First-principles data

Compound & Symmetry & System & Method & Remark & Result & observed \\
\hline
Sr2YFe3O9 & P-3m1 & - & CHGNet 0.3.0 (machine-learned potential) & - & mean atomic volume 11.8 Å³/atom & - \\
GeBi2Sb2Te7 & P3m1 & - & DFT (LDA) & - & mean atomic volume 30.3 Å³/atom & - \\
CoCu$_7$ & P-6m2, no. 187 & - & SevenNet-l3i5 (machine-learned potential) & - & elastic stiffness constant C$_{44}$ 47.90 GPa; isotropic Poisson ratio (VRH) 0.371; longitudinal acoustic velocity (polycrystalline average) 5.349 km s⁻¹; transverse sound velocity v$_t$ of the polycrystalline aggregate 2.418 km s⁻¹; Θ$_D$ (elastic) 357.0 K & - \\
Co$_5$Al & P-62m, no. 189 & +2% biaxial strain in the (0001) plane & EAM (force field) & - & mean atomic volume 11.1 Å³/atom & - \\
Os4Rh5 & I4/mmm & - & DFT-PBEsol & - & wavenumber of the lowest-lying optical phonon at the Brillouin zone centre (negative if imaginary) 121.8 cm^-1 & - \\
ordered Sn$_{0.5}$Si$_{6.5}$Pb & P-42m, no. 111 & - & MACE-MPA-0 (machine-learned potential) & - & mean atomic volume 23.5 Å³/atom & - \\
Cu3Au-type Ni$_3$In & - & +3.6% shear strain between [110] and [001] & rVV10 & - & computed band gap E$_g$ 0.00 eV & unstrained Ni3In (P63/mmc): band gap 0 eV (a metal, no gap) \\
Ba3Cu4Sb4 & C2/m & at 2 GPa & DFT (r2SCAN) & - & mean atomic volume 25.8 Å³/atom & - \\
GaB$_3$N$_2$P$_2$ & - & two-dimensional (2D) nanosheet, -1% uniaxial strain in its plane, at right angles to a shortest lattice vector & DFT (LDA) & - & EA 3.87 eV & - \\
B$_4$P$_3$Bi & I-42m, no. 121 & - & DFT-PBEsol & - & electron effective mass 0.21 mₑ & - \\
Au2In3Sb2 & Fmm2 & at 2 GPa & DFT-PBEsol & - & length of lattice vector a 4.451 Å; unit cell dimension b 4.862 Å; cell parameter along the c axis 28.71 Å; mass density 10.50 g/cm³; mean distance to the closest neighbouring atom 2.915 Å; minimum distance from Au to its nearest neighbors 2.849 Å & - \\
Sc$_4$PtAu$_2$Ga & R-3m, no. 166 & - & DFT (r2SCAN) & - & incompressibility 114 GPa & - \\
CrCo$_7$ & P4/mmm, no. 123 & - & PET-OMat-S (machine-learned potential) & - & elastic stiffness constant C$_{44}$ 159.6 GPa; isotropic Poisson ratio (VRH) 0.226; longitudinal acoustic velocity (polycrystalline average) 5.941 km s⁻¹; transverse sound velocity v$_t$ of the polycrystalline aggregate 3.537 km s⁻¹; Θ$_D$ (elastic) 526.9 K & - \\
SrCaMgAl$_7$ & P-4m2, no. 115 & at 2 GPa & PET-OMat-S (machine-learned potential) & - & mean atomic volume 21.6 Å³/atom & - \\
La2ScTe & Cmme & - & hybrid DFT (HSE06) & - & computed band gap E$_g$ 0.00 eV & - \\
CAtN & R3m & - & DFT (LDA) & doubtful & hole effective mass (harmonic mean over directions) 1.114 mₑ & - \\
CdBeZn$_2$S$_4$ & I-42m, no. 121 & - & DFT (LDA) & - & computed minimum direct band gap 2.100 eV & - \\
CoSn$_2$ (cobalt distannide) & I4/mcm, no. 140 & -0.75% uniaxial strain along [001] & DFT (r2SCAN) & - & average transverse strain 0.168 % & - \\
HgZn$_3$S$_3$Te & R3m, no. 160 & - & DFT (r2SCAN) & - & length of lattice vector a 3.981 Å; cell parameter along the c axis 40.30 Å; mass density 5.590 g/cm³; mean distance to the closest neighbouring atom 2.411 Å; minimum distance from Zn to its nearest neighbors 2.335 Å; longest Zn bond length in the first coordination shell 2.642 Å & - \\
RuFeCoGa & P-42m, no. 111 & - & DFT (r2SCAN) & - & N(E) within ~0.4 eV of E$_F$ 0.616 states/eV per atom; spin polarization near the Fermi level -11.41 %; highest spin magnetic moment among all atomic sites 3.017 μB; total-energy difference E − E(ordered F-43m) -2.617 meV per atom & - \\
Cs$_4$Pb$_4$I$_3$Cl$_9$ & Pm, no. 6 & - & M05-2X & - & computed minimum direct band gap 5.975 eV & - \\
AuZn$_2$Ag & P4/mmm, no. 123 & - & TM & - & E$_f$ -0.14 eV/atom & - \\
CdTiCl$_6$ & R-3, no. 148 & - & PET-OMat-S (machine-learned potential) & - & elastic stiffness constant C$_{44}$ 14.86 GPa; isotropic Poisson ratio (VRH) 0.225; longitudinal acoustic velocity (polycrystalline average) 3.447 km s⁻¹; transverse sound velocity v$_t$ of the polycrystalline aggregate 2.054 km s⁻¹; Θ$_D$ (elastic) 231.5 K & - \\
Co5Ti6 & Immm & on the lattice of Co5Al6 & PET-OMat-S (machine-learned potential) & - & isotropic shear modulus μ (Hill approximation) 50.12 GPa; aggregate Young's modulus Y (VRH) 140.0 GPa; isotropic Poisson ratio (VRH) 0.397; longitudinal acoustic velocity (polycrystalline average) 6.450 km s⁻¹; transverse sound velocity v$_t$ of the polycrystalline aggregate 2.665 km s⁻¹; Θ$_D$ (elastic) 387.4 K & - \\